| compound | symmetry | case | method | remark | result | experiment |
|---|---|---|---|---|---|---|
| Be2Mg3Se2Te3 | R3m | -2% biaxial strain in the (0001) plane | PET-OMat-S (machine-learned potential) | - | strain energy per atom 5.455 meV per atom; average of the two in-plane principal stresses (tension taken as positive) -1.696 GPa | - |
| CsIrF6 | #166 | +1.5% axial strain in the [0001] direction | SCAN | - | spin polarisation in the vicinity of the Fermi level -100 %; maximum atom-resolved spin moment 1.282 μ_B | - |
| Rh4Pt6NiRu | P-1 | on the lattice of Rh4Co6NiRu | HSE06 | - | computed bandgap energy 0.00 eV | - |
| Cd2NiO3 | #164 | ↑↑↓↓ spin order | LDA | - | maximum atom-resolved spin moment 1.431 μ_B; magnetic energy difference E − E(FM start) 24.34 meV per Ni atom | - |
| AlB5N5P | #187 | - | r2SCAN | - | computed lowest direct band-gap energy E_dir 1.128 eV | - |
| In7P3As3Sb | #44 | [100]–[001] shear strain: +3.38% | r2SCAN | - | strain energy per atom 3.893 meV per atom; shear stress component 1.308 GPa | - |
| TaSi5CGe5 | #156 | - | PBEsol | - | E_form 0.40 eV atom⁻¹ | - |
| hexagonal Pd2Si | - | -1.5% axial strain in the [11-20] direction | LDA | - | DOS near E_F (about ±0.2 eV) 0.204 states/eV per atom; strain energy per atom 1.113 meV per atom; uniaxial stress (tension positive) -1.789 GPa | - |
| ReCoGe | #189 | - | PBEsol | - | transverse elastic wave velocity in the polycrystal 2.900 km/s; Debye temperature from elastic constants 413.7 K | - |
| melilite-type Sr2MnGe2OS6 | - | antiferromagnetic order between adjacent (100) planes | HSE06 | - | net magnetic moment μ 0.00 Bohr magnetons per atom | - |
| Ca2RuPdZn | #44 | - | PBEsol | - | atomic volume 20.1 Å³/atom | - |
| Tl4CdHgSi2S8 | P-42m | - | evGW0@r2SCAN | - | computed lowest direct band-gap energy E_dir 2.233 eV; median optical transition energy 6.148 eV | - |
| EuAuZn2Ge | I4mm | - | PBEsol | - | atomic volume 19.2 Å³/atom | - |
| monteponite (CdO) | - | +1% isotropic strain within the (110) plane | r2SCAN | - | strain energy per atom 1.740 meV per atom; average of the two in-plane principal stresses (tension taken as positive) 2.128 GPa; DOS near E_F (about ±0.2 eV) 0.047 states/eV per atom | - |
| Cd2ZnS2Se | #107 | - | HSE06 | - | computed lowest direct band-gap energy E_dir 1.653 eV | - |
| CsLiSn4Cl10 | #97 | - | r2SCAN+rVV10 | doubtful: it includes the strain energy of another functional's geometry | E_form -1.41 eV atom⁻¹ | - |
| CaCuSb | #194 | - | r2SCAN | - | lattice parameter a 4.438 Å; cell parameter along the c axis 8.253 Å; ρ 5.318 g cm⁻³; avg. NN distance r_NN 2.805 Å | a = 4.451, c = 8.146 Å (diffraction) |
| Ga5P3As2 | C2 | +3.38% shear strain between [010] and [001] | r2SCAN | - | strain energy per atom 5.180 meV per atom; shear stress component 2.304 GPa | - |
| SiCl3 | #148 | [1-100]–[11-20] shear strain: +1.5% | HSE06+D3 | - | avg. NN distance r_NN 2.028 Å; smallest first-neighbour distance of chlorine 2.027 Å; longest Cl bond length in the first coordination shell 2.028 Å | - |
| RuCoCuAl | P4mm | - | r2SCAN | - | DOS near E_F (about ±0.2 eV) 0.728 states/eV per atom; average Fermi velocity 3.255 10⁵ m/s; spin polarisation in the vicinity of the Fermi level -63.54 %; Hill shear modulus 81.90 GPa; VRH Young's modulus 215.6 GPa; C11 238.4 GPa | - |
| WTeO6 | #143 | - | MACE-MPA-0 (machine-learned potential) | - | Hill shear modulus 89.73 GPa; VRH Young's modulus 192.4 GPa; highest zone-center phonon frequency of the computed cell 937.4 cm^-1; energy relative to the ordered R-3 structure -5.029 meV per atom; Poisson's ratio (Voigt–Reuss–Hill average) 0.072; v_L (polycrystal) 5.412 km/s | - |
| Zr2MnAg | #123 | pressure: 7.5 GPa | PET-OMat-S (machine-learned potential) | - | atomic volume 17.4 Å³/atom | - |
| V2Sn2S7Se | #156 | - | rVV10 | - | net magnetic moment μ 0.17 Bohr magnetons per atom | - |
| Mg3Sb2O8 | #64 | - | r2SCAN | - | electron effective mass m* 0.35 mₑ | - |